Simulation summary

| Compound | Space group | Case | Method | Remark | Result | expt. |
|---|---|---|---|---|---|---|
| Cd₂GeO₄ (cadmium orthogermanate) | I-42d, No. 122 | - | DFT (PBEsol) | - | electron band mass 0.22 m_0 | Cd2GeO4 (amorphous): electron mass = 0.33 m_e |
| Al₂GaN₃ | Amm2, No. 38 | - | PET-MAD-S 1.6 (machine-learned potential) | - | atomic volume 10.2 Å^3/atom | - |
| CaO₆PbSn₂ | Fm-3m, No. 225 | - | HSE06@PBE | - | theoretical band gap 3.37 eV | - |
| Cr₂F₇K | Cmmm, No. 65 | - | DFT (PBEsol) | not the ground state | net magnetization 0.60 μB/atom | - |
| NbCo2NiSi5 | P3m1 | +1.5% uniaxial strain along [1-100], other dimensions held | DFT (PBEsol) | - | theoretical band gap 0.00 eV | - |
| AgC2N3 | Cmcm | - | rVV10 | - | enthalpy of formation 0.32 eV atom⁻¹ | - |
| Pd₇V | I4/mmm, No. 139 | - | SevenNet-l3i5 (machine-learned potential) | - | Hill-averaged shear modulus GH 52.02 GPa; Hill Young's modulus EH 140.8 GPa; elastic constant C11 201.2 GPa; elastic constant C12 142.6 GPa; elastic constant C13 140.8 GPa; elastic constant C33 193.6 GPa | - |
| alpha-quartz silicon dioxide | - | +3% shear deformation between [0001] and [11-20] | HSE06 hybrid DFT | - | electron band mass 0.51 m_0 | SiO2 (amorphous): electron mass = 0.5 m_e (film, tunnelling effective mass, thermally grown thin oxide, Fowler-Nordheim tunnelling) |
| Ni₂Rh₅ | I4/mmm, No. 139 | at 6 GPa | DFT (PBEsol) | - | net magnetization 0.00 μB/atom | - |
| ordered W₀.₇₅Mo₀.₂₅O₃ | I4mm, No. 107 | biaxially strained by -1% in the (110) plane | HSE06 hybrid DFT | - | theoretical smallest direct gap 1.482 eV; energy relative to the unstrained structure 2.236 meV atom⁻¹; average in-plane normal stress (+ tensile, − compressive) -2.339 GPa | - |
| Ga₄GePb₄S₁₂ | P-42₁c, No. 114 | biaxially strained by +3.6% in the (001) plane, cell otherwise fixed | DD-PBE0 | - | theoretical smallest direct gap 3.563 eV | unstrained Ga4GePb4S12 (P-421c): band gap = 2.35 eV (optical spectrum) |
| C₆H₁₄Cl₄CoN₂ | P2₁/c, No. 14 | - | DFT-LDA | - | largest local magnetic moment (spin contribution) 2.470 Bohr magnetons | - |